DFT results

crystal; space group; method; result; lab value
trigonal ordered CdS0.5Se0.5; P3m1, trigonal; PET-OMat-S (machine-learned potential); frequency of the lowest Γ-point optical mode (negative values denote imaginary frequencies) 39.47 cm⁻¹; -
zincblende AlSb; -; r²SCAN; V/N 29.5 A^3/atom; volume = 28.86 Å³/atom (diffraction)